MoCo2Au2 [P-3m1] by r2SCAN → frequency of the lowest Γ-point optical mode (negative values denote imaginary frequencies) 27.49 cm⁻¹
LiAl3 [Cmmm] by HSE06 → atomic volume 16 Å^3/atom
Hf2NbTiN2 [Amm2] by PET-MAD-S 1.6 (machine-learned potential) → atomic volume 14 Å^3/atom
titanium diselenide [P6_3mc], ε_biax = +0.8% in the (0001) plane by PBEsol+DMFT → highest long-lived on-site d-electron moment in the paramagnetic (PM) phase 0.007 Bohr magnetons, max. d-shell μ_inst 1.462 Bohr magnetons, effective mass enhancement 1.103
TiMo3S6Te2 [P3m1], ε_biax = +3% in the (0001) plane by r2SCAN+D3(BJ) → lattice strain Δd/d0 of the (0001) planes -1.250 %
Zr3Au2In [P4/mmm] by PBEsol → frequency of the lowest Γ-point optical mode (negative values denote imaginary frequencies) 60.89 cm⁻¹, ab-plane electron-phonon resistivity at room temperature 25.16 μΩ·cm, phonon-limited electrical resistivity ρc at room temperature 36.11 μΩ·cm, e-ph coupling constant 0.583, electronic MFP λe (T = 300 K) 4.313 nm
ThCr2Si2-type SrCo2Si2 by LDA → density of states N(E) averaged over approximately EF ± 0.2 eV 0.451 states/eV per atom
ReFe2In [Fm-3m], lattice parameters set to MnFe2In values by LDA → density of states N(E) averaged over approximately EF ± 0.2 eV 1.050 states/eV per atom, mean carrier speed at the Fermi energy 2.046 10⁵ m/s, spin polarization P close to the Fermi level 66.54 %, max. atomic spin moment ms 0.841 Bohr magnetons
calcium tungstate [P2/c], ε_biax = +0.8% in the (100) plane by DD-RSH-CAM → theoretical E_gap 6.5 eV
ZnGa2SiAs4 [I-42m], under biaxial strain of +2% in the (100) plane, other dimensions fixed by HISS → theoretical E_gap 1.8 eV
VFe2Ga [Fm-3m] by PBEsol → atomic volume 11 Å^3/atom
Ta4Ge3P [C2] by PBEsol → B0 181 GPa
CaAgTeCl [R-3m] by LDA (remark: without LO-TO splitting) → highest optical phonon frequency at Γ 225 cm⁻¹
LiZr3 [P6_3/mmc] by PET-OMAD-S (machine-learned potential) → formation enthalpy 0.2 eV per atom
Hf3VC4 [I4/mmm] by PBEsol → frequency of the lowest Γ-point optical mode (negative values denote imaginary frequencies) 77.76 cm⁻¹
Hf2Ge [I4/mcm], uniaxial strain ε = +1% along [110] by OFR2 → theoretical E_gap 0.0 eV [measured: unstrained Hf2Ge (I4/mcm): band gap = 0 eV (metallic, no gap)]